Simulation summary

Calculations on ordered Mg0.2Cd0.4Zn0.4S (Imm2) with HISS+SOC yield a calculated E_gap of 3.2 eV. With HSE06 hybrid DFT, we obtain for a (11-20) slab of LaYSeS (R3m) (12.1 Å film) a calculated E_gap of 0.0 eV. Calculations on a (100) slab of Pd3Te2 (Cmcm) (3.9 Å film) with HSE06 hybrid DFT yield a calculated E_gap of 0.0 eV. Calculations on a (11-20) slab of TiTaW (P3m1) (9.0 Å film) with HSE06 hybrid DFT yield a calculated E_gap of 0.0 eV. With MS-PBEl, we obtain for Ta2MnOs (P4/mmm) a calculated E_gap of 0.0 eV. Calculations on a (001) slab of BaAuBiSe3 (P21/m) (9.1 Å film) with HSE06 hybrid DFT yield a calculated E_gap of 2.0 eV. With r²SCAN+SOC, we obtain for a (001) slab of ZrTa5Ru6 (P2/m) (6.8 Å film) a calculated E_gap of 0.0 eV. Calculations on HfTa2Te6 (C2/m) with r²SCAN+D3(BJ) yield a calculated E_gap of 0.0 eV. With HSE06 hybrid DFT, we obtain for the (10-10) surface of CaPd2Sn (P63/mmc) (3.9 Å film) a calculated E_gap of 0.0 eV. With HSE06 hybrid DFT, we obtain for In2SiS5 (P1) a calculated E_gap of 2.9 eV. Calculations on a (11-20) slab of ScCu4P2 (R-3m) (5.9 Å film) with HSE06 hybrid DFT yield a calculated E_gap of 0.0 eV. With GGA-PBEsol, we obtain for the (001) surface of NiCu8 (I4/mmm) (5.3 Å film) a calculated E_gap of 0.0 eV. Calculations on a (010) slab of SrCa3Zn (Cm) (8.2 Å film) with HSE12s yield a calculated E_gap of 0.0 eV. With r²SCAN+D3(BJ), we obtain for a sheet of CuP2BiSe6 (R-3) (1 layer) a calculated E_gap of 1.7 eV. Experiment gives bulk CuP2BiSe6 (P-31c) a band gap of 1.2 eV (powder, 295 K, diffuse reflectance). With r2SCAN meta-GGA, we obtain for RuB (P63/mmc) a calculated E_gap of 0.0 eV. Calculations on ordered Mo0.75W0.25O3 (Cm) with r²SCAN+rVV10 yield a calculated E_gap of 2.0 eV. With HISS, we obtain for a (110) slab of half-Heusler ZrRuSb (11.1 Å film) a calculated E_gap of 0.0 eV. Calculations on the (110) surface of antifluorite Mg2Ge (Fm-3m) (13.5 Å film) with rSCAN yield a calculated E_gap of 0.6 eV. Measurements on bulk Mg2Ge (Fm-3m) find a band gap of 0.57 eV (0 K, indirect). Calculations on a (101) slab of Ca3Y (P4/nmm) (11.1 Å film) with HSE06 hybrid DFT yield a calculated E_gap of 0.0 eV. Calculations on a (11-20) slab of BaLaNO (R3m) (9.4 Å film) with HSE06 hybrid DFT yield a calculated E_gap of 1.5 eV. Calculations on a (10-10) slab of ScPd4Ga2Al (R-3m) (5.1 Å film) with HSE12 yield a calculated E_gap of 0.0 eV. With vdW-DF-C09, we obtain for MoMn2Al (P4/mmm) a calculated E_gap of 0.0 eV. With GGA-PBEsol, we obtain for a (110) slab of La2YCu3O6 (C2/m) (7.2 Å film) a calculated E_gap of 2.3 eV. Calculations on EuAuZn2Ge (Fmm2) with HSE06 hybrid DFT yield a calculated E_gap of 0.0 eV. Calculations on SnAgAuInBi (P3m1) with HSE06 hybrid DFT yield a calculated E_gap of 0.0 eV. With GGA-PBEsol, we obtain for Rb2CuAgHfTe4 (C222) a calculated E_gap of 1.3 eV. Calculations on a (110) slab of AgAuSn (F-43m) (11.3 Å film) with r2SCAN meta-GGA yield a calculated E_gap of 0.0 eV. Calculations on a (010) slab of Pb4SnSe2Te3 (Cm) (6.7 Å film) with HSEsol yield a calculated E_gap of 0.9 eV. With HISS, we obtain for ordered BaAgAs0.5Sb0.5 (P-6m2) a calculated E_gap of 0.7 eV. Calculations on a (101)-cut slab of NbIr (about 9 Å thick) with HISS yield a calculated E_gap of 0.0 eV. Calculations on H2Al2TeSeO10 (C2) with SCAN+rVV10 yield a calculated E_gap of 2.6 eV. With SOGGA, we obtain for a (101)-cut slab of Sr2Ag (about 10 Å thick) a calculated E_gap of 0.0 eV.